DFT (PBE) gives In2GaAlO6 in P-6m2 (-1.5% biaxial strain in the (0001) plane) a static dielectric constant of 11.7.
PBE+D3(BJ) predicts that trigonal WMoSe<sub>2</sub>Te<sub>2</sub> in No. 156 (remark: doubtful) has a static dielectric constant of 16.7.
DFT (PBEsol) predicts that orthorhombic GaAl<sub>2</sub>N<sub>3</sub> in No. 36 ((001) in-plane biaxial strain of -0.8%) has a static dielectric constant of 9.1.
DFT (PBEsol) gives trigonal silicon carbide in No. 156 (uniaxial [0001] strain of +3%, laterally clamped) a static dielectric constant of 10.7. Measurements on unstrained SiC (α, P63mc) find a static permittivity of 9.7 (static (0 Hz)).
PBE+D3(BJ) predicts that trigonal W<sub>2</sub>S<sub>3</sub>Se in No. 156 ((0001) in-plane biaxial strain of +1.2%) (remark: doubtful) has a static dielectric constant of 12.3.
DFT (PBEsol) gives rhombohedral MgZnSeTe in No. 160 a static dielectric constant of 9.2.
DFT (PBEsol) predicts that monoclinic GeSi<sub>3</sub>O<sub>8</sub> in No. 12 ((100) in-plane biaxial strain of -1%) has a static dielectric constant of 11.3.
DFT (PBEsol) gives α-B in R-3m (-0.8% biaxial strain in the (10-10) plane) a static dielectric constant of 9.7. Experiment gives unstrained B (phase not stated) a static permittivity of 12 (at radio frequencies, approximate).
DFT (PBE) predicts that trigonal MgZnO<sub>2</sub> in No. 156 ((0001) in-plane biaxial strain of -1%) has a static dielectric constant of 7.7.
DFT (PBEsol) predicts that RuSe2 in Pnnm (-2.4% uniaxial strain along [010], other dimensions held) (remark: doubtful) has a static dielectric constant of 25.1.
DFT (PBEsol) predicts that trigonal InAlN<sub>2</sub> in No. 156 ((0001) in-plane biaxial strain of -1%) (remark: doubtful) has a static dielectric constant of 10.8.
DFT (PBE) gives tetragonal LiBeAs in No. 129 ((110) in-plane biaxial strain of +1.5%) a static dielectric constant of 16.8.
DFT (PBEsol) predicts that B3As2Sb in P3m1 (-2.4% uniaxial strain along [0001], other dimensions held) has a static dielectric constant of 10.8.
DFT (r2SCAN) gives tetragonal aluminium phosphate in No. 82 ((001) in-plane biaxial strain of -1%) a static dielectric constant of 3.7. In experiments on unstrained AlPO4 (phase not stated), the static permittivity is 3 (microwave dielectric ceramic).
DFT (PBEsol) gives orthorhombic Mg<sub>2</sub>ZnO<sub>3</sub> in No. 71 (-2.4% biaxial strain in (010), no Poisson relaxation) a static dielectric constant of 11.8.
DFT (r2SCAN) gives H4NF in P63mc (+1% biaxial strain in the (0001) plane, other dimensions held) a static dielectric constant of 4.2.
DFT (PBE) predicts that wurtzite MgTe in P63mc (+1% biaxial strain in the (0001) plane, other dimensions held) has a static dielectric constant of 8.2. Experimentally, unstrained MgTe (β, wurtzite, P63mc) has a static permittivity of 6.1.
DFT (PBE) gives trigonal HgMgS<sub>2</sub> in No. 156 (uniaxial [0001] strain of -1%) (remark: doubtful) a static dielectric constant of 12.6.
DFT (PBE) gives RbAu in Pm-3m (+2.25% biaxial strain in the (001) plane, other dimensions held) a static dielectric constant of 10.7.
DFT (PBEsol) gives rhombohedral Li<sub>3</sub>BiTe<sub>3</sub> in No. 161 a static dielectric constant of 14.4.
DFT (PBEsol) predicts that trigonal lutetium fluoride in No. 164 (at p = 8 GPa) has a static dielectric constant of 9.1. In the lab, LuF3 (Pnma) at ambient pressure shows a static permittivity of 9.093 (along a, 295 K, polarized infrared reflectance).
DFT (PBEsol) predicts that CuAu-ordered GaAlN<sub>2</sub> in No. 115 ((110) in-plane biaxial strain of +3%) has a static dielectric constant of 9.8.
DFT (PBEsol) gives CdZnS2 in P3m1 (+2% uniaxial strain along [0001]) (remark: doubtful) a static dielectric constant of 9.6.
DFT (PBEsol) predicts that α-PbO2-type germania in No. 60 has a static dielectric constant of 14.1. In experiments on GeO2 (P42/mnm), the static permittivity is 14.5 (single crystal, in the basal plane, infrared reflectance).